Computed values

With PBEsol+SOC, we obtain for the Cd_P⁰ defect in Pt5CdP (P4/mmm) (28-site supercell) a DOS within ~0.4 eV of EF of 0.611 states/eV per atom.
With r2SCAN+D3(BJ), we obtain for a sheet of NbMo2Se4Te2 (Cm) (1 layer) an enthalpy of formation of -0.55 eV/atom.
Calculations on Sn2PtSe6 (C2/m) with optPBE-vdW yield a computed energy band gap of 0.50 eV.
With optB88-vdW, we obtain for the v_Al⁰ defect (site 2 of 3) in GaAl3PSb3 (R3m) (32-site supercell, all Δμ = 0 relative to the elemental phases) (remark: doubtful: it includes the strain energy of another functional's geometry) a formation energy of 2.30 eV.
Calculations on the Hf_Cu defect in chalcopyrite CGSe (1-in-8 replacement) with PBEsol (remark: doubtful: the moment doesn't fit the electron count, so bands are partly filled on this k-mesh) yield a computed HOMO-LUMO energy gap ΔEHL of 0.000 eV.
Calculations on a (11-20)-oriented film of CTa2 (~8 Å thick, outermost Ta replaced by Cr) with LDA yield a DOS within ~0.2 eV of EF of 0.751 states/eV per atom, a spin polarisation in the vicinity of the Fermi level of -5.69 % and a maximum local spin moment of 1.176 Bohr magnetons.
Calculations on half-Heusler TbPtSb with HSE06 yield a total magnetic moment per atom of 2.00 μ_B/atom.
Measurements on undoped CuAlTe2 (I-42d) find a band gap of 2.06 eV. With HSE06, we obtain for the Nb_Cu defect in chalcopyrite copper aluminium ditelluride (1-in-8 replacement) a computed largest gap near EF of 0.316 eV, a computed HOMO-LUMO energy gap ΔEHL of 0.287 eV, a total magnetic moment per cell of 4 Bohr magnetons and a maximum local spin moment of 2.197 Bohr magnetons.
Calculations on the Te_Se defect (site 2 of 3) in Pb7S4Se3 (P1) (1-in-6 replacement) with HISS+SOC yield a computed largest gap near EF of 0.235 eV and a computed HOMO-LUMO energy gap ΔEHL of 0.235 eV.
Calculations on a RuRh(10-10) slab (P-3m1) (slab thickness = 9.3 Å) with MACE-MPA-0 (machine-learned potential) yield a surface energy γ of 2.53 J/m^2.
With vdW-DF3-opt2, we obtain for titanium diboride (P-3m1) a DOS within ~0.4 eV of EF of 0.139 states/eV per atom.
With SevenNet-l3i5 (machine-learned potential), we obtain for Ir7NiSn2Ge2 (Cm) a bulk modulus of 216 GPa.
With r2SCAN, we obtain for the Ga_Al⁰ defect in ZrGaAl2 (I4/mmm) (36-site supercell, all Δμ = 0 relative to the elemental phases) a formation energy of -0.01 eV.
With PBEsol, we obtain for the Sr_La defect (site 1 of 3) in La5Y3S8 (R-3m) (1-in-10 replacement) a substitutional energy of 0.32 eV.
Calculations on DyAgCu3Au (Cm) with PBEsol yield a ρ_calc of 11.62 g/cm^3, a mean distance to the closest neighbouring atom of 2.671 angstrom, an average distance from Cu to its 6 nearest neighbors of 2.546 angstrom and an average distance from Au to its 6 nearest neighbors of 2.569 angstrom.
With PBEsol, we obtain for Al substituting for Bi (site 1 of 2) in rhombohedral BaBiO3 (R-3) (1 in 8) a substitutional energy of -3.32 eV.